formula & symmetry & method & remark & result & experiment \\
\hline
NpCdF$_{6}$ & No. 225 & r²SCAN & - & density 4.56 g/cm³; cohesive energy 4.72 eV/atom & - \\
MoSmO$_{4}$Cl & No. 12 & HSE & 4f levels left out & calculated least direct gap 4.42 eV & - \\
trirutile-type MnSb$_{2}$O$_{6}$ & - & PBE+U & - & net magnetic moment 0.00 μB/atom & MnSb2O6 (trigonal chiral layered, P321): saturation moment per atom = 0.5444 μB (powder, in a saturating field, 2.4 K, pulsed-field magnetisation) \\
Ba3In2O5I2 & I4/mmm & GGA-PBE & - & calculated least direct gap 1.34 eV & - \\
Rb2Fe4O7 & P-31m & r²SCAN & - & largest atomic moment 3.86 μB; magnetisation 0.00 T; lead of parallel spins over the best other order -377 meV per magnetic atom & - \\
NiCoB & No. 69 & r²SCAN & - & shear modulus 125 GPa; Young's modulus 324 GPa & - \\
Be$_{4}$CoB & No. 216 & r²SCAN & - & bulk modulus 166 GPa & - \\
Al$_{4}$ULu & No. 216 & GGA-PBE & - & largest atomic moment 2.31 μB; magnetisation 0.00 T; size of the spin polarisation at Fermi level 0.0 %; lead of parallel spins over the best other order -8 meV per magnetic atom & - \\
Be2MnO3 & Cc & r²SCAN & - & formation energy -2.52 eV/atom & - \\
alpha-cristobalite GaPO$_{4}$ & - & GGA-PBE & - & shear modulus 24 GPa; Young's modulus 51 GPa & - \\
BeB$_{2}$ & No. 186 & r²SCAN & - & density 2.60 g/cm³; energy above competing phases 252 meV/atom; cohesive energy 5.25 eV/atom; states at Fermi level 0.03 per eV per atom & BeB2 (hexagonal, P6/mmm): density = 2.42 g/cm³ (theoretical density) \\
Mn$_{3}$CoTlO$_{8}$ & No. 166 & r2SCAN+rVV10 & - & bulk modulus 64 GPa & - \\